Q: What does PBEsol give for ordered Mo1.5W1.5Pt (C2, No. 5)?
A: The longitudinal wave velocity of the polycrystalline aggregate is 5.175 km/s, the transverse elastic wave velocity in the polycrystal is 2.596 km/s and the Debye temperature from elastic wave velocities is 348.4 K.

Experiment gives unstrained Ba2ZrO4 (I4/mmm) a volume of 17.16 Å³/atom (diffraction).
Q: What does rVV10 give for Ruddlesden-Popper Ba2ZrO4 (I4/mmm, No. 139) (-1.5% biaxial strain parallel to (001))?
A: The atomic volume is 17.0 Å³ per atom.

Q: What does HSE06 give for LuYTl2Te3S (Pm, No. 6)?
A: The calculated band gap is 1.41 eV.

Task: estimate the HSE06+D3 result for AlAsSiSe (P3m1).
Answer: calculated band gap 1.70 eV

Q: What does optB86b-vdW give for Nb3WS8 (C2/m, No. 12) (remark: doubtful: it includes the strain energy of another functional's geometry)?
A: The formation energy per atom is -1.04 eV/atom.

Q: What does MS1 give for Rb3AuBr2 (I4/mmm, No. 139)?
A: The atomic volume is 43.8 Å³ per atom.

Task: estimate the PBEsol result for RbK3Po2 (P-4m2).
Answer: average electronic part of the relative permittivity 3.945 and orientationally averaged refractive index in the long-wavelength limit 1.986

Q: What does LDA give for YRhAu2 (I4/mmm, No. 139)?
A: The DOS within ~0.2 eV of EF is 0.324 states/eV per atom and the Fermi-surface average of vF is 4.784 10⁵ m/s.

Q: What does PBEsol give for CaYAgIn (F-43m, No. 216)?
A: The calculated band gap is 0.00 eV.

Experimentally, Co2MnGa (Fm-3m) has a highest zone-centre phonon of 260 cm⁻¹ (film, room-temperature infrared reflectance and transmittance).
Q: What does r2SCAN give for Heusler Co2MnGa (Fm-3m) (remark: without LO-TO splitting)?
A: The highest Γ-point phonon frequency is 277 cm⁻¹.

Q: What does HSE06 give for BaHgS2 (R-3m)?
A: The formation energy per atom is -1.28 eV/atom.

Task: estimate the HSE06 result for strontiofluorite (SrF2).
Answer: calculated band gap 9.02 eV

Q: What does r2SCAN give for Ag5AuCu2 (I4/mmm, No. 139)?
A: The phonon resistivity ρph parallel to c at room temperature is 3.388 uOhm cm and the electron MFP at room temperature is 29.84 nm.

Q: What does r2SCAN give for SnCdSeTe (P4mm)?
A: The frequency of the lowest Γ-point optical mode (negative values denote imaginary frequencies) is 16.67 cm⁻¹.

Q: What does rev-vdW-DF2 give for Ta5Cu (Cmmm, No. 65)?
A: The calculated band gap is 0.00 eV.

Q: What does LDA give for ordered CdS0.25Se0.5Te0.25 (Pmm2, No. 25)?
A: The hole eff. mass (directional harmonic avg.) is 0.113 m0.

Q: What does r2SCAN+D3(BJ) give for ordered Hf0.5Zr0.5SeTe (Cm, No. 8) (+3% biaxial strain parallel to (100))?
A: The calculated band gap is 0.38 eV.

Q: What does PET-OMat-S (machine-learned potential) give for Ca2PtAu3 (R-3m, No. 166)?
A: The arithmetic mean of the Voigt and Reuss shear moduli is 25.54 GPa, the aggregate Young's modulus Y (VRH) is 70.12 GPa, the elastic stiffness coefficient c11 is 118.0 GPa, the elastic stiffness coefficient c12 is 78.58 GPa, the elastic stiffness coefficient c13 is 71.15 GPa and the elastic stiffness coefficient c33 is 153.5 GPa.

Task: estimate the PBEsol result for Bi3Sb3WO12 (R3, No. 146).
Answer: average electronic part of the relative permittivity 6.638, orientationally averaged refractive index in the long-wavelength limit 2.576 and birefringence n∥ − n⊥ relative to the optic axis 0.003

Q: What does PBEsol give for Mo2Ru4CuAl (R-3m)?
A: The DOS within ~0.2 eV of EF is 0.288 states/eV per atom, the arithmetic mean of the Voigt and Reuss shear moduli is 94.68 GPa, the aggregate Young's modulus Y (VRH) is 254.8 GPa, the elastic stiffness coefficient c11 is 422.6 GPa, the elastic stiffness coefficient c12 is 221.2 GPa and the elastic stiffness coefficient c13 is 186.6 GPa.

Q: What does PBEsol give for HgBe3S2Se2 (Pmm2, No. 25) ((001) biaxial strain, ε∥ = +1.6%, ε⊥ = 0) (remark: without LO-TO splitting)?
A: The highest Γ-point phonon frequency is 573 cm⁻¹.

Task: estimate the r2SCAN result for Sr2RuH6 (Fm-3m) (+3% biaxial strain in the (001) plane, other dimensions held) (remark: without LO-TO splitting).
Answer: highest Γ-point phonon frequency 1765 cm⁻¹

Task: estimate the r2SCAN result for CrNi5 (F-43m) (remark: not the ground state).
Answer: formation energy per atom 0.17 eV/atom

Task: estimate the MS-PBEl result for Ga3NP2 (Imm2, No. 44) (+0.8% biaxial strain parallel to (001)).
Answer: E_strained − E_unstrained 1.118 meV per atom and average of the two in-plane principal stresses (tension taken as positive) 1.035 GPa

Q: What does HSE06 give for CrNb2CN2 (Immm, No. 71) (+1.5% biaxial strain parallel to (010))?
A: The atomic volume is 10.5 Å³ per atom.

Q: What does PBEsol+DMFT give for Heusler MnFe2Ga (remark: not the ground state)?
A: The largest persistent d-electron local moment in the paramagnet is 2.904 μB and the maximum instantaneous local moment of a d shell is 3.218 μB.

Q: What does PBEsol+SOC give for OsAlO4 (P21/c)?
A: The magnetic moment per atom is 0.07 μB/atom.

Task: estimate the rVV10 result for CdNSe3 (R-3, No. 148).
Answer: bulk modulus B 41 GPa

Q: What does mBEEF give for MgZrPdAg (F-43m, No. 216)?
A: The DOS within ~0.2 eV of EF is 0.710 states/eV per atom and the Fermi-surface average of vF is 4.456 10⁵ m/s.

Task: estimate the r2SCAN result for K2AuBr2Cl2 (Cmmm, No. 65).
Answer: longest K–X distance (X = first-shell neighbor) 3.408 Å

Q: What does optPBE-vdW give for Ag2CdSiS4 (I-42m, No. 121)?
A: The hole eff. mass (directional harmonic avg.) is 0.973 m0.

Task: estimate the MEAM (force field) result for FeNi7 (Fm-3m) (remark: without LO-TO splitting).
Answer: highest Γ-point phonon frequency 310 cm⁻¹